DFT results

1. CdI2-type silicon(IV) sulfide, point defect Ru_Si, 1/9 substitution: DFT (r2SCAN) (remark: doubtful: it includes the strain energy of another functional's geometry) energy of substitution 0.9 eV
2. Sn2OF5 (space group C2/m), point defect Cl_O, 1/4 substitution: SevenNet-l3i5 (machine-learned potential) energy of substitution 2.5 eV
3. GaAl2Mn6B6 (space group C2/m): PBEsol+DMFT maximum dynamically screened moment of a d shell in the paramagnetic state 0.509 μ_B, largest equal-time local magnetic moment of any d shell 1.901 μ_B, quasi-particle mass in units of the bare band mass 1.644
4. In2MgPo4 (space group I-42m): EV93 directionally averaged hole effective mass (harmonic mean) 0.125 m₀
5. Sr3BaN2FBr (space group P2/m): DFT-PBEsol (remark: doubtful) electron band mass 0.57 m₀
6. OsRuTe4 (space group P2/m): DFT-PBEsol volume 23 A^3/atom
7. ordered CuIn0.5Ga0.5SeTe(100) surface (space group C2), 8.8 Å thick: DFT-PBEsol electron affinity χ 3.9 eV
8. Pd2AsTe (space group P21/c), (010) surface, 16.1 Å film: DFT (r2SCAN) surface energy γ 0.7 J/m2
9. Ga2In4AsSb5 (space group P3m1), point defect Pb_In (site 2 of 4), 1/12 substitution: DFT (LDA) (remark: doubtful) energy of substitution 0.8 eV
10. rocksalt gallium monotelluride (space group Fm-3m), point defect Pb_Ga, 1/27 substitution: r2SCAN-L (remark: doubtful: it includes the strain energy of another functional's geometry) energy of substitution 0.0 eV
11. Bi2Zr6Mg (space group P-62m): hybrid DFT (HSE06) density of states within about 0.2 eV of the Fermi energy 0.482 states/eV per atom
12. SnHfCd2O6 (space group R3), point defect Li_i⁰, relative to the pure elements, supercell of 30 atoms: DFT-PBEsol formation enthalpy 0.3 eV
13. Au3Pt (space group P-6m2), point defect Co_Pt, 1/9 substitution: DFT-PBEsol (remark: doubtful) energy of substitution 0.7 eV
14. Ag2SrSbAs(100) surface (space group P4/nmm), 4.6 Å thick: hybrid DFT (HSE06) (remark: doubtful) density of states within about 0.2 eV of the Fermi energy 0.357 states/eV per atom
15. HgLi2HF6(100) surface (space group C2/m), 11.2 Å thick: DFT-PBEsol electron affinity χ 7.7 eV
16. ilmenite-type zinc tin trioxide, point defect Ta_Sn, 1/8 substitution: hybrid DFT (HSE06) calculated widest gap in the density of states around EF 3.229 eV, calculated ε(lowest unoccupied) − ε(highest occupied) 0.000 eV [experimental value: undoped ZnSnO3 (R-3): band gap = 3.7 eV (powder, optical absorption)]